DFT results

crystal & symmetry & system & measured & functional & remark & result \\
\hline
Y4SiSe3 & I4/mmm & - & - & PBEsol & - & bulk modulus 82 GPa \\
Y3MnAl3Ge2 (10-10) surface & P-62m & 6.0 Å thick layer & - & HISS & not the ground state & density of states within about 0.2 eV of the Fermi level 0.223 states/eV per atom; spin polarisation near the Fermi level -52.28 %; largest spin moment on one atom 4.164 μB \\
AgSnCrSe3 & Cmcm & - & - & HSEsol & - & largest spin moment on one atom 3.145 μB \\
YbFe2Ge2 (100) surface & I4/mmm & 5.8 Å thick layer & - & SevenNet-l3i5 (machine-learned potential) & - & surface energy 1.18 J/m² \\
Ti3Ta4NbC4 & P3m1 & substitutional Sc impurity at the Ti site (site 1 of 3), with 16.7% scandium & - & rev-vdW-DF2 & - & density of states within about 0.4 eV of the Fermi level 0.683 states/eV per atom \\
Mg2GaPN4 & Pmn21 & Cu substituting for Mg, 25% Cu & - & r2SCAN & - & lattice constant a 6.072 Å; lattice constant b 5.637 Å; lattice constant c 5.071 Å; mean distance from the doped site to its 4 nearest neighbours 2.036 Å; change in volume per atom -1.221 % \\
Ti3B4 & C2/m & In substituting for Ti (7-fold site), 1 in 15 & - & PBEsol & - & substitution energy 3.57 eV \\
HfNbTi3C5 & I4mm & - & - & r2SCAN & - & density of states within about 0.4 eV of the Fermi level 0.210 states/eV per atom \\
HfTiNiSi3 (010) surface & Amm2 & 3.7 Å thick layer & - & PBEsol & - & calculated band gap 0.00 eV \\
SnPtS4 & P3m1 & neutral Pt vacancy, supercell size: 24 atoms, reference: pure elements & - & rev-vdW-DF2 & - & formation energy 3.67 eV \\
BaTiV2O8 (10-10) surface & P-3m1 & 14.3 Å thick layer & - & PBEsol & - & electron affinity 5.56 eV \\
Mg3Pd2AuGa3 & P-62m & - & - & r2SCAN & - & lattice constant a 7.353 Å; lattice constant c 3.231 Å \\
MgCuAs (10-10) surface & P63mc & 10.6 Å thick layer & - & BEEF-vdW & doubtful: it includes the strain energy of another functional's geometry & surface energy 0.94 J/m² \\
Hf3Zr3CN3 & P1 & Sn substituting for Zr (next to 2 C and 4 N), 1 in 9 & - & r2SCAN & - & substitution energy 5.79 eV \\
KNa2SbCl6 & R3 & neutral Cl vacancy (4-fold site), 30-atom supercell & - & DSH & - & calculated gap between filled and empty levels 3.474 eV; net spin moment of the cell 1 μB; largest spin moment on one atom 0.399 μB \\
Au2AgCuIn & R3m & - & - & PBEsol & - & density of states within about 0.2 eV of the Fermi level 0.296 states/eV per atom \\
ordered SnS1.75Te0.25 & Pm & neutral Sn antisite on the S site (site 4 of 7), 24-atom supercell & - & rev-vdW-DF2 & - & density of states within about 0.4 eV of the Fermi level 0.227 states/eV per atom \\
ordered LaFeGe0.5Si0.5 & P4mm & substitutional Ga impurity at the Si site, substitution level 1/4 & - & r2SCAN & - & density of states within about 0.4 eV of the Fermi level 0.844 states/eV per atom \\
Sc4SiS3 & I4/mmm & substitutional P impurity at the S site (site 1 of 2), substitution level 1/12 & - & r2SCAN & - & substitution energy 0.85 eV \\
MnFePdNi & P3m1 & (11-20) surface, 7.7 Å film & - & PBEsol & doubtful & surface energy 2.41 J/m² \\
Au2Ag & Pnma & - & - & r2SCAN & - & density of states within about 0.4 eV of the Fermi level 0.250 states/eV per atom \\
Ti4MnCu & P4/mmm & - & - & HISS & - & density of states within about 0.4 eV of the Fermi level 0.678 states/eV per atom \\
Hf3Si2 (100) surface & P4/mbm & 10.5 Å thick layer & - & PBEsol & - & surface energy 2.60 J/m² \\
PtAu3 & R-3m & (11-20) surface, 8.5 Å film & - & r2SCAN & - & work function 4.97 eV \\
WSi (001) surface & P4/nmm & 11.2 Å thick layer & - & r2SCAN & - & mean distance to the nearest neighbour 2.540 Å; distance between the film's outermost nuclei 9.267 Å; shortest distance between two atoms 2.522 Å \\
TiSiO4 & I41md & - & - & r2SCAN & - & density 4.254 g/cm³; mean distance to the nearest neighbour 1.788 Å; lattice constant a 6.183 Å; lattice constant c 5.715 Å; mean distance from Ti to its 6 nearest neighbours 1.943 Å; mean distance from Si to its 6 nearest neighbours 1.810 Å \\
Ta5WSn2 & P-4m2 & - & - & r2SCAN-L & - & volume 18.3 Å³ per atom \\
Ni2Cu4Al9 & P-3m1 & neutral Ni interstitial, 45-atom supercell & - & r2SCAN & - & density of states within about 0.4 eV of the Fermi level 0.219 states/eV per atom \\
Mg3PdGa2Al3 & P-62m & - & - & r2SCAN & - & lattice constant a 6.825 Å; lattice constant c 3.939 Å; density 4.177 g/cm³; mean distance to the nearest neighbour 2.645 Å; shortest distance between two atoms 2.585 Å \\
Nb9Pd25Ge2 & Cm & near pair & - & optB88-vdW & - & density of states within about 0.4 eV of the Fermi level 0.601 states/eV per atom \\
Ta3MoS6Se2 & Imm2 & substitutional Sb impurity at the S site (site 2 of 3), substitution level 1/12 & - & LDA & - & density of states within about 0.4 eV of the Fermi level 0.569 states/eV per atom \\
PbSnO3 & C2/c & substitutional S impurity at the O site (site 1 of 3), substitution level 1/24 & undoped PbSnO3 (Fd-3m): band gap 2.8 eV (powder, UV-vis diffuse reflectance) & HSE06 & - & calculated widest gap near the Fermi level 2.012 eV; calculated gap between filled and empty levels 2.012 eV \\